First-principles data

Compound, Symmetry, System, Method, Remark, Result, expt.
TaNb2C3 (tantalum niobium carbide), I4/mmm, -, PET-OMAD-S (machine-learned potential), -, bulk modulus 287 GPa, -
Mn-Fe-Co compound MnFe2Co, P3m1, -, WC, -, density of states within about 0.2 eV of the Fermi energy 1.289 states/eV per atom; mean magnitude of the group velocity on the Fermi surface 2.658 10⁵ m/s; spin polarisation near the Fermi level 4.57 %; largest local magnetic moment (spin contribution) 1.300 μ_B, -
Ta-W-Mo compound Ta3WMo3, R3m, -, PET-OMat-S (machine-learned potential), without LO-TO splitting, ω_max(Γ) 234 cm^-1, -
Ba2TiNbO6 (barium titanium niobium oxide), P4/mmm, -, DFT (LDA), -, density of states within about 0.2 eV of the Fermi energy 0.192 states/eV per atom, -
CuGaSn2O6 (copper gallium tin oxide), Pmm2, -, MACE-MPA-0 (machine-learned potential), without LO-TO splitting, ω_max(Γ) 668 cm^-1, -
Pb2F3Cl, R3m, -, DFT-PBE, -, enthalpy of formation -2.06 eV per atom, -
BePTe3, -, sheet, r2SCAN+D4, -, electron affinity (EA) 4.48 eV, -
K3TaNb2O9 (potassium tantalum niobium oxide), Cm, (001) plane strained biaxially by +3%, DFT-PBEsol, -, unit cell dimension a 5.818 Å; b-axis lattice constant 17.44 Å; c lattice constant 3.923 Å; ρ 5.238 g cm⁻³; average nearest-neighbor distance 2.070 Å; shortest O nearest-neighbour distance 1.870 Å, -
CdMnO3 (cadmium manganese oxide), I4/mcm, -, DFT-PBEsol, -, V/N 10.1 Å3/atom, -
Ga3PAs2, Imm2, -, DFT (LDA), -, V/N 21.3 Å3/atom, -
Na2YAuCl6 (sodium yttrium gold chloride), Fm-3m, at 6 gigapascals, DFT-PBE, -, orientationally averaged effective hole mass (harmonic average) 0.643 m0, -
rock-salt NaCl, -, -, DFT-PBE, -, V/N 23.2 Å3/atom, volume = 22.43 Å³/atom (diffraction)
Cu3PS4, Pm, -, WC, doubtful: it includes the strain energy of another functional's geometry, energy relative to the ordered Pmn21 structure 108.5 meV per atom, -
Ba2TiSnO6, Pmm2, -1.5% biaxial strain in the (001) plane, rigid-ion Morse (force field), doubtful, E_strained − E_unstrained 5.216 meV per atom; mean in-plane stress (negative in compression) -4.263 GPa, -
Ga3AlAs3Sb, P3m1, -, MACE-MPA-0 (machine-learned potential), -, V/N 25.3 Å3/atom, -
NaFeSnO4 (sodium iron tin oxide), Pmc21, -, PBE+U, -, unit cell dimension a 3.115 Å; b-axis lattice constant 11.13 Å; c lattice constant 9.462 Å, -